DFT results

DFT-PBEsol run on orthorhombic zinc metasilicate (Ibam) finished: V/N = 14.1 Å³/atom; vs experiment: ZnSiO3 (C2/c): volume 11.05 Å³/atom (diffraction)
DFT-PBEsol run on cubic triiron tetraoxide (Fd-3m), -0.8% (110) biaxial strain (remark: not the ground state) finished: V/N = 9.3 Å³/atom; vs experiment: unstrained Fe3O4 (Fd-3m): volume 10.53 Å³/atom (10 K, diffraction)
DFT (LDA) run on PbHgSeTe (R3m) finished: mean density of states in a window of roughly ±0.2 eV centred on E_F = 0.289 states/eV per atom, average v_F = 5.911 10⁵ m/s
r²SCAN+D3(BJ) run on trigonal BrSbSn (P3m1) finished: theoretical density = 5.490 g cm⁻³, mean nearest-neighbour (NN) spacing = 2.943 Å, length of lattice vector a = 4.296 Å, unit-cell edge length c = 6.063 Å, mean Sb-site bond distance (CN = 3) = 2.816 Å
DFT-r2SCAN run on tungsten(IV) selenide, freestanding sheet finished: average two-dimensional elastic modulus E_2D = 124.0 N/m
PET-OMat-S (machine-learned potential) run on tetragonal CSi14Sn (P-42m) finished: modulus of rigidity (Hill average) = 56.84 GPa, Young's modulus (Voigt–Reuss–Hill average) = 140.7 GPa, c11 = 148.9 GPa, c12 = 59.27 GPa, c13 = 61.90 GPa, c33 = 141.0 GPa
rev-vdW-DF2 run on tetragonal Pb2SSe (P4/nmm) finished: theoretical density = 7.808 g cm⁻³, mean nearest-neighbour (NN) spacing = 2.989 Å, length of lattice vector a = 4.287 Å, unit-cell edge length c = 12.16 Å, mean Pb-site bond distance (CN = 3) = 3.015 Å
PET-OMat-S+D3(BJ) (machine-learned potential) run on Ga4TeSe3 (P3m1) (remark: without LO-TO splitting) finished: highest Γ-point phonon frequency = 292 cm⁻¹
GFN1-xTB (tight binding) run on tetragonal SnSi7 (tin silicide) (P-4m2) finished: V/N = 23.0 Å³/atom
DFT-PBE run on rhombohedral CoOPtSe (R3m), uniaxially strained by +2.25% along [1-100], zero transverse strain finished: mean nearest-neighbour (NN) spacing = 2.082 Å, shortest Pt nearest-neighbour distance = 1.999 Å, longest Pt bond length in the first coordination shell = 1.999 Å
DFT-PBE run on TiSiO4 (C2), +1% biaxial strain in the (001) plane finished: elastic strain energy = 1.857 meV per atom, average in-plane stress (tensile positive) = 1.548 GPa
DFT-r2SCAN run on monoclinic lanthanum lutetium oxide (C2/m), uniaxial strain ε = +1% along [100] finished: electron effective mass m* = 1.24 m_e
DFT-r2SCAN run on Ge4NH4Cl, sheet finished: calculated bandgap = 1.58 eV
DFT (LDA) run on orthorhombic InNbS4 (indium niobium sulfide) (Cmmm), P = 8 GPa finished: calculated bandgap = 0.00 eV
DFT-HSE06 run on cubic silicon(IV) oxide (Fd-3m), +2% (110) biaxial strain finished: calculated E_g (direct) = 6.889 eV; vs experiment: unstrained SiO2 (P42/mnm): optical gap 8.75 eV (single crystal, 290 K, optical absorption threshold)
DFT-PBEsol run on indium(II) selenide, freestanding sheet (remark: doubtful) finished: hole effective mass (harmonic mean over directions) = 3.642 m_e